{"formula": "SrLaCoH6", "sg": "No. 216", "xc": "PET-OMat-S (machine-learned potential)", "longitudinal sound speed in the polycrystalline material [km/s]": 4.642, "polycrystalline transverse sound velocity [km/s]": 2.577, "Debye temperature ΘD from the average sound velocity [K]": 383.6}
{"formula": "V2ZrCrN4", "sg": "No. 47", "xc": "r²SCAN", "longitudinal sound speed in the polycrystalline material [km/s]": 8.472, "polycrystalline transverse sound velocity [km/s]": 5.107, "Debye temperature ΘD from the average sound velocity [K]": 781.2}
{"formula": "HfZr2Cr2N5", "sg": "C2/m", "xc": "PBEsol", "longitudinal sound speed in the polycrystalline material [km/s]": 7.167, "polycrystalline transverse sound velocity [km/s]": 4.089, "Debye temperature ΘD from the average sound velocity [K]": 616.1}
{"formula": "Ca2MgMoO6", "sg": "No. 225", "xc": "r²SCAN", "longitudinal sound speed in the polycrystalline material [km/s]": 8.013, "polycrystalline transverse sound velocity [km/s]": 4.576, "Debye temperature ΘD from the average sound velocity [K]": 666.2}
{"formula": "rock-salt InN", "sg": "Fm-3m", "lab value": "InN (P63mc): Debye temperature 660 K (298 K)", "xc": "LDA", "longitudinal sound speed in the polycrystalline material [km/s]": 6.157, "polycrystalline transverse sound velocity [km/s]": 3.560, "Debye temperature ΘD from the average sound velocity [K]": 507.9}
{"formula": "TiVO4", "sg": "No. 26", "xc": "PBEsol", "longitudinal sound speed in the polycrystalline material [km/s]": 5.070, "polycrystalline transverse sound velocity [km/s]": 2.897, "Debye temperature ΘD from the average sound velocity [K]": 381.1}
{"formula": "Mg6Si2N", "sg": "Fm-3m", "xc": "PET-OMat-S (machine-learned potential)", "longitudinal sound speed in the polycrystalline material [km/s]": 6.887, "polycrystalline transverse sound velocity [km/s]": 4.025, "Debye temperature ΘD from the average sound velocity [K]": 516.3}
{"formula": "B2 cobalt aluminide", "lab value": "Debye temperature 630 K (calorimetric, adiabatic low-temperature calorimetry)", "xc": "PET-OMat-S (machine-learned potential)", "longitudinal sound speed in the polycrystalline material [km/s]": 7.117, "polycrystalline transverse sound velocity [km/s]": 4.067, "Debye temperature ΘD from the average sound velocity [K]": 594.5}
{"formula": "HfZrO2", "sg": "P321", "xc": "PBEsol", "longitudinal sound speed in the polycrystalline material [km/s]": 6.250, "polycrystalline transverse sound velocity [km/s]": 3.591, "Debye temperature ΘD from the average sound velocity [K]": 512.7}
{"formula": "In5As2P2Sb", "sg": "P1", "xc": "GFN1-xTB (tight binding)", "longitudinal sound speed in the polycrystalline material [km/s]": 3.832, "polycrystalline transverse sound velocity [km/s]": 1.743, "Debye temperature ΘD from the average sound velocity [K]": 191.7}
{"formula": "Nb4W2Si3Ge", "sg": "No. 38", "xc": "PBEsol", "longitudinal sound speed in the polycrystalline material [km/s]": 6.315, "polycrystalline transverse sound velocity [km/s]": 3.577, "Debye temperature ΘD from the average sound velocity [K]": 477.3}
{"formula": "ZrTaNi4Si4", "sg": "Cmmm", "xc": "SG4", "longitudinal sound speed in the polycrystalline material [km/s]": 6.338, "polycrystalline transverse sound velocity [km/s]": 3.324, "Debye temperature ΘD from the average sound velocity [K]": 471.0}
{"formula": "TiNb2Mo", "sg": "No. 225", "lab value": "TiNb2Mo (alloy, Im-3m): Debye temperature 322 K (calorimetric, T^3 term of low-temperature heat capacity)", "xc": "PET-OMAD-S (machine-learned potential)", "longitudinal sound speed in the polycrystalline material [km/s]": 4.931, "polycrystalline transverse sound velocity [km/s]": 1.972, "Debye temperature ΘD from the average sound velocity [K]": 261.6}
{"formula": "Ta4MnNb5Ni2", "sg": "C2/m", "xc": "PBEsol", "longitudinal sound speed in the polycrystalline material [km/s]": 5.023, "polycrystalline transverse sound velocity [km/s]": 2.412, "Debye temperature ΘD from the average sound velocity [K]": 320.0}
{"formula": "BeCd3Te4", "sg": "No. 215", "xc": "PBEsol", "longitudinal sound speed in the polycrystalline material [km/s]": 3.459, "polycrystalline transverse sound velocity [km/s]": 1.754, "Debye temperature ΘD from the average sound velocity [K]": 186.8}
{"formula": "Ti2V10Cr3Mo", "sg": "No. 47", "xc": "PBEsol", "longitudinal sound speed in the polycrystalline material [km/s]": 6.098, "polycrystalline transverse sound velocity [km/s]": 2.405, "Debye temperature ΘD from the average sound velocity [K]": 344.6}
{"formula": "MgPt2Ni", "sg": "I4/mmm", "xc": "PBEsol", "longitudinal sound speed in the polycrystalline material [km/s]": 4.536, "polycrystalline transverse sound velocity [km/s]": 2.336, "Debye temperature ΘD from the average sound velocity [K]": 323.0}
{"formula": "BaSrSi", "sg": "No. 216", "xc": "MACE-MPA-0+D3(BJ) (machine-learned potential)", "longitudinal sound speed in the polycrystalline material [km/s]": 3.730, "polycrystalline transverse sound velocity [km/s]": 2.092, "Debye temperature ΘD from the average sound velocity [K]": 208.6}
{"formula": "Ti2MoWAg6Al6", "sg": "No. 69", "xc": "PBEsol", "longitudinal sound speed in the polycrystalline material [km/s]": 4.774, "polycrystalline transverse sound velocity [km/s]": 2.109, "Debye temperature ΘD from the average sound velocity [K]": 281.8}
{"formula": "Y5ScAsS5", "sg": "No. 1", "xc": "PBEsol", "longitudinal sound speed in the polycrystalline material [km/s]": 5.851, "polycrystalline transverse sound velocity [km/s]": 3.247, "Debye temperature ΘD from the average sound velocity [K]": 394.2}
{"formula": "ZrTiB", "sg": "No. 8", "xc": "PBEsol", "longitudinal sound speed in the polycrystalline material [km/s]": 6.526, "polycrystalline transverse sound velocity [km/s]": 3.682, "Debye temperature ΘD from the average sound velocity [K]": 498.7}
{"formula": "RbK2P", "sg": "No. 225", "xc": "PET-MAD-S 1.6 (machine-learned potential)", "longitudinal sound speed in the polycrystalline material [km/s]": 3.285, "polycrystalline transverse sound velocity [km/s]": 1.635, "Debye temperature ΘD from the average sound velocity [K]": 172.3}
{"formula": "InGaAlP3", "sg": "Cmc21", "xc": "PBEsol", "longitudinal sound speed in the polycrystalline material [km/s]": 5.894, "polycrystalline transverse sound velocity [km/s]": 3.277, "Debye temperature ΘD from the average sound velocity [K]": 388.8}
{"formula": "V6CrMo4In", "sg": "No. 44", "xc": "PBEsol", "longitudinal sound speed in the polycrystalline material [km/s]": 6.114, "polycrystalline transverse sound velocity [km/s]": 2.927, "Debye temperature ΘD from the average sound velocity [K]": 405.9}